First-principles data

Q: What does r2SCAN give for the (101) surface of ZnSiSb2 (I-42d) (remark: may be polar)?
A: The E_surf is 0.7 J/m^2.

Task: estimate the PBE0 result for Lu7YInAl7O24 (P-1).
Answer: volume 10 A^3/atom

Q: What does the study of adsorption in HSE06+D4 (starting from r2SCAN's structures) give for the (1 0 -1) surface plane of Cu2Ga2GeSiS8 (C2)?
A: The HSE06-D4 adsorption energy of CO is -0.79 eV.

Task: estimate the r2SCAN+rVV10 result for GdHg8P15 (gadolinium mercury phosphide) (P1).
Answer: G-modulus 14 GPa and elastic modulus (E) 38 GPa

Task: estimate the r2SCAN result for B2 TiFe.
Answer: E_f -0.2 eV per atom
When it is measured, the formation enthalpy is -45 kJ/mol, or -0.233 eV per atom (at 298 K, by solution calorimetry).

Task: estimate the r2SCAN result for the (110) surface of BaPd2Sn (Pnma).
Answer: E_surf 0.8 J/m^2

Task: estimate the r2SCAN result for VRe4B3 (vanadium rhenium boride) (I4/mcm).
Answer: bulk modulus K 368 GPa

Task: estimate the r2SCAN result for the (20-21) surface of CaNi2Zn3 (P6/mmm) (no spin).
Answer: work function Φ 3.5 eV

Q: What does PBEsol, Reuss's bound at 300 K give for Sr8Pd intermetallic (Fm-3m)?
A: The Reuss-averaged bulk modulus at room temperature (PBEsol) is 13.6 GPa.

Task: estimate the derived from HSE06, and from the study of a defect (r2SCAN+rVV10, against HSE06's band edges) result for As-site Ge (GeAs) in BiAs3O6 (Pc).
Answer: impurity acceptor level depth, measured from the closest band edge 1.96 eV

Task: estimate the RPBE result for the (10-10) surface plane of LuBi intermetallic (P63/mmc).
Answer: DFT-RPBE adsorption energy E_ads of N 0.39 eV

Task: estimate the r2SCAN+rVV10 result for YB3O6 (C2/c).
Answer: mass per unit volume 3.82 g/cm^3 and E_coh per atom 6.96 eV per atom

Task: estimate the r2SCAN result for CaO2 (calcium oxide) (C2/c).
Answer: calculated band gap 3.6 eV

Q: What does HSE06+D3 give for TlYSe2 (thallium yttrium selenide) (P63/mmc)?
A: The E_f is -1.6 eV per atom.

Q: What does PBEsol give for Lu2Hf3N6 (lutetium hafnium nitride) (C2/m)?
A: The G-modulus is 138 GPa and the elastic modulus (E) is 334 GPa.

Task: estimate the r2SCAN result for CaZnSiO4 (Pnma).
Answer: E_f -2.8 eV per atom

Task: estimate the r2SCAN result for the (1 2 1) surface plane of Cu6AuO8 (copper gold oxide) (Immm).
Answer: E_surf 1.1 J/m^2

Q: What does optB86b-vdW give for TeF6 (R-3)?
A: The mass per unit volume is 3.84 g/cm^3 and the ΔE vs. competing phases is -492 meV/atom.
Measurements on TeF6 (phase not stated) find a density of 4.006 g/cm³ (82 K).

Q: What does r2SCAN give for the (0001) surface of Zr3Ta2Si3C (P63/mcm)?
A: The work function Φ is 3.5 eV.

Task: estimate the r2SCAN result for CsTa2W7Si18C2N34 (Amm2).
Answer: bulk modulus K 75 GPa

Q: What does r2SCAN give for LaCeLuPN5 (Fmmm)?
A: The volume is 13 A^3/atom.

Q: What does r2SCAN give for the (21-34) surface plane of Sr3MoO6 (strontium molybdenum oxide) (R-3)?
A: The ionization energy is 4.0 eV.

Q: What does HSE06 give for SrB2Se4 (P21/c)?
A: The calculated minimum direct band gap is 3.10 eV and the calculated band gap in the presence of spin-orbit coupling is 3.08 eV.

Task: estimate the r2SCAN result for Fe11B3 (iron boride) (Fm-3m).
Answer: volume 11 A^3/atom